Benchmark for TlC4O2F2 (P-1)

Volume. Calculations give 13.33 Å³/atom with r²SCAN, 12.67 Å³/atom with r2SCAN+rVV10 and 13.67 Å³/atom with GGA-PBEsol. In the lab it is 13.59 Å³/atom (293 K, diffraction).